Simulation summary

trigonal SrMg2N2 (P-3m1, #164)
functional: HSE
computed least direct gap: 2.95 eV
density: 3.83 g/cm³

orthorhombic Be2GeB2O7 (Imm2, #44)
functional: HSE
computed least direct gap: 4.47 eV

triclinic Na10CaPdSc4In2O16 (P-1, #2)
functional: HSE
computed least direct gap: 4.07 eV
computed band gap with spin-orbit coupling: 4.00 eV

cubic perovskite barium metastannate
functional: HSE
computed least direct gap: 3.05 eV
computed band gap with spin-orbit coupling: 2.61 eV
density: 7.21 g/cm³
energy above competing phases: -27 meV/atom
observed: smallest direct gap 3.57 eV (cubic perovskite, single crystal, 300 K, STEM-EELS), band gap 3.0 eV (cubic perovskite, indirect, approximate), density 7.24 g/cm³

CdSn3GeTe4Se (P3m1)
functional: r2SCANh
computed least direct gap: 0.93 eV
computed band gap with spin-orbit coupling: 0.68 eV
density: 5.97 g/cm³
energy above competing phases: 45 meV/atom

SiSeS (Pmmn)
functional: HSE
computed least direct gap: 2.03 eV
computed band gap with spin-orbit coupling: 1.48 eV

monoclinic BaNbF7 (P21/m, #11)
functional: HSE
computed least direct gap: 7.02 eV

LiAsSe2 (R-3m)
functional: HSE
computed least direct gap: 1.68 eV
observed: LiAsSe2 (Cc): band gap 1.06 eV (powder)

Bi3Mg2Sb3O14 (P1)
functional: HSE
computed least direct gap: 4.11 eV

tetragonal ammonium fluosilicate ((NH4)2SiF6) (I4/m, #87)
functional: HSE
computed least direct gap: 9.16 eV

zinc-blende LiF (F-43m)
functional: r2SCAN+rVV10
computed least direct gap: 8.63 eV
observed: LiF (Fm-3m): band gap 13.6 eV (direct)

orthorhombic KHg2NbMo2Te2Se4 (Amm2, #38)
functional: HSE
computed least direct gap: 1.13 eV

orthorhombic MgAl2TiN4 (Pmn21, #31)
functional: HSE
computed least direct gap: 4.97 eV

Ru2ZrGe (Fm-3m)
functional: HSE
computed least direct gap: 0.70 eV

tetragonal Zr2Ru4SnGe (P4/mmm, #123)
functional: HSE
computed least direct gap: 0.56 eV

trigonal In3As2P (P3m1, #156)
functional: HSE
computed least direct gap: 0.68 eV
observed: In3As2P (alloy, F-43m): band gap 0.7 eV (0 K, transmission edge and photoluminescence)